Formula; Symmetry; System; Functional; Calculated energy band gap [eV]; measured
ZrC₁₂; Fm-3m; with the lattice vectors of ZrB₁₂; HISS; 0.0; -
V7Pt; I4/mmm; -; SOGGA11; 0.0; -
HfPdAu; I4mm; with the lattice vectors of HfPdCu; DFT (PBEsol); 0.0; -
Li2ZnGeS4; I-42m; -; hybrid DFT (HSE06); 3.5; Li2ZnGeS4 (β, monoclinic, Pc): band gap 3.49 eV
Ba₂Ca₂Sb₂Se; I4/mmm; -; hybrid DFT (HSE06); 1.0; -
InGaS₃; P6₁; -; HSE12s; 3.3; band gap 2.73 eV (imaging spectroscopic ellipsometry)
Mg2TaS3; P-3m1; -; rSCAN; 0.0; -
Ta₂W₃Mo₂; R-3m; -2% equibiaxial strain in (0001); hybrid DFT (HSE06); 0.0; -
Na₂ZnSiSe₄; I-4; at 2 GPa; DD-RSH-CAM; 3.7; -
Pd₂CuIn; P4/mmm; -; DFT (r2SCAN); 0.0; -
YZrSbO₆; P312; -; PBEsol+SOC; 3.2; -
SnGeGa4Se8; R3m; on the lattice of SnGeIn4Se8; hybrid DFT (HSE06); 0.0; -
PdNi₂In; I-4m2; -; hybrid DFT (HSE06); 0.0; -
rhombohedral Ba₂BiTaO₆; -; at 6 GPa; HSE06@PBE; 3.6; Ba2BiTaO6 (R-3): band gap 3.2 eV (film, 40 nm, optical absorption)
InSiO₃; P-31m; -; DD-r²SCANH; 4.4; -
TaPd6Al; P4/mmm; +2% uniaxial strain along [001]; WC; 0.0; -
Bi2GeO5; Cmc21; +1% biaxial strain in the (100) plane; hybrid DFT (HSE06); 3.7; Bi2GeO5 (orthorhombic, Cmc21): optical gap 3.35 eV (powder, nanostructure, from absorption edge near 370 nm, nanosheet microflowers, UV-vis diffuse reflectance)
Mo₂IrAg₂Pt₃; Pmm2; -; DFT (LDA); 0.0; -
Ag₂CuInS₄; I-42m; +1.6% biaxial strain parallel to (001), zero out-of-plane strain; DFT (r2SCAN); 0.0; -
Ruddlesden-Popper Ba2ZrO4; I4/mmm; -; DD-RSH-CAM; 5.8; -
rhombohedral S; R-3; -1.5% biaxial strain in the (11-20) plane; DD-r²SCANH; 4.0; unstrained S (Fddd): band gap 2.6 eV (300 K)
moganite (SiO2); C2/c; -; DD-r²SCANH; 10.4; SiO2 (α-quartz, P3121): band gap 8.9 eV
Cs4Au2SbP; Amm2; -; vdW-DF-cx; 1.0; -
CaMg₅As₄; P-3m1; -; HSE12; 1.9; -